Simulation summary

monoclinic Co1 Fe4 Mn3 (space group C2/m, monoclinic) was studied in GGA-PBEsol, where its a equals 7.904 angstrom, its b-axis lattice constant equals 5.539 angstrom, its unit cell dimension c equals 5.603 angstrom, its calculated density equals 8.499 g/cm³, its ⟨dNN⟩ equals 2.413 angstrom and its lattice parameter β (conventional cell) equals 134.6 deg. trigonal As2 Ge2 Te5 (space group P-3m1, trigonal) (+1.6% equibiaxial strain in (0001)) was studied in rSCAN, where its theoretical min. direct gap equals 0.330 eV. tetragonal C1 N1 Zr2 (space group P4mm, tetragonal) was studied in GGA-PBE, where its a equals 3.290 angstrom, its unit cell dimension c equals 13.96 angstrom, its calculated density equals 6.875 g/cm³ and its ⟨dNN⟩ equals 2.306 angstrom. Within HSE06@PBE, triclinic ordered Hf0.75Zr0.25O2 (space group P1, triclinic) (P1 ordering, 50% unlike pairs) is found to have a theoretical energy gap of 5.77 eV. Within SCAN, Hf3W3Al2C4 (space group P3m1) is found to have an electronic DOS in a window of about ±0.4 eV centered on the Fermi energy of 0.349 states/eV per atom. Hf2ZrTiSi4 (space group Pmm2) was studied in r²SCAN, where its V/N equals 17.1 Å³ per atom. tetragonal Fe1 Pd3 (space group P4/mmm, tetragonal) was studied in GGA-PBEsol (remark: not the ground state), where its vL (polycrystal) equals 5.190 km/s, its shear sound speed (polycrystalline) equals 2.633 km/s and its elastic-constant Debye temperature TD equals 365.4 K. Heusler MnNi2Ge (uniaxial strain ∥ [001]: +3%) was studied in optB88-vdW, where its theoretical energy gap equals 0.00 eV. Within MACE-MPA-0 (machine-learned potential), cubic Ag1 Ga1 H6 K2 (space group Fm-3m, cubic) (at 9 GPa) is found to have a V/N of 10.8 Å³ per atom. TlSe-type InTlTe2 was studied in GGA-PBEsol, where its V/N equals 29.5 Å³ per atom. Experimentally, it has a volume of 32.38 Å³/atom (diffraction). Within GGA-PBEsol, rhombohedral ordered Ge0.5Sn0.5S0.5Se0.5 (space group R3m, rhombohedral) is found to have a calculated density of 5.509 g/cm³, a ⟨dNN⟩ of 2.725 angstrom, an a of 3.981 angstrom, a unit cell dimension c of 19.93 angstrom and a Ge-site bond length averaged over the 6 nearest neighbours of 2.772 angstrom. CdSnO2 (space group I4mm) was studied in PBE+D3(BJ), where its V/N equals 18.9 Å³ per atom. tetragonal Al3 W1 (space group I4/mmm, tetragonal) was studied in GGA-PBEsol (remark: without LO-TO splitting), where its highest optical phonon frequency at Γ equals 374 cm⁻¹. HfSSe (space group P3m1) was studied in GGA-PBEsol (remark: doubtful: it includes the strain energy of another functional's geometry), where its formation energy from the elements equals -1.47 eV/atom. Mn3Ni3Sn2 (space group P4mm) was studied in PET-OMat-S (machine-learned potential), where its isotropic shear modulus μ (Hill approximation) equals 60.27 GPa, its Young's modulus E in the Hill approximation equals 149.5 GPa, its second-order elastic constant C11 equals 136.1 GPa, its second-order elastic constant C12 equals 61.23 GPa, its second-order elastic constant C13 equals 77.48 GPa and its second-order elastic constant C33 equals 169.6 GPa. Li2NiW2O8 (space group P-1) (+2% biaxial strain in the (010) plane) was studied in PET-OMat-S (machine-learned potential), where its V/N equals 11.1 Å³ per atom. Measurements on unstrained Li2NiW2O8 (P-1) find a volume of 10.34 Å³/atom (diffraction). Within r2SCAN+D4, cubic potassium bromide (space group F-43m, cubic) is found to have a theoretical energy gap of 4.86 eV. Experiment gives KBr (Fm-3m) a band gap of 7.5 eV. Within SevenNet-0+D3(BJ) (machine-learned potential), tetragonal O1 Sb2 Se2 (space group P4/nmm, tetragonal) is found to have a V/N of 22.0 Å³ per atom. monoclinic ordered PdGe0.25Si0.75 (space group Pm, monoclinic) was studied in MACE-MPA-0 (machine-learned potential), where its V/N equals 15.1 Å³ per atom. Within GGA-PBEsol, C49 hafnium digermanide (sheared by +1.5% between the [010] and [001] axes) is found to have a ⟨dNN⟩ of 2.660 angstrom, a minimum first-shell coordination distance d_min of Ge of 2.581 angstrom and a longest Ge–X distance (X = first-shell neighbor) of 2.869 angstrom. rutile-type manganous fluoride (keeping the FeF2 lattice) was studied in GGA-PBE, where its magnetic moment equals 0.00 μB/atom. Within GGA-PBE, a 2D sheet of rhenium ditelluride is found to have a wavenumber of the lowest-lying optical phonon at the Brillouin zone centre (negative if imaginary) of 120.4 cm⁻¹. Within r²SCAN, pentlandite nonacobalt octasulfide (-0.75% equibiaxial strain in (110)) is found to have an electronic DOS in a window of about ±0.4 eV centered on the Fermi energy of 0.403 states/eV per atom, an energy relative to the unstrained structure of 1.375 meV atom⁻¹ and a mean in-plane stress (negative in compression) of -2.047 GPa. tetragonal ordered Sn0.2Si0.3Ge0.5 (space group I-4m2, tetragonal) was studied in MS2, where its conduction-band effective mass equals 0.23 m_e.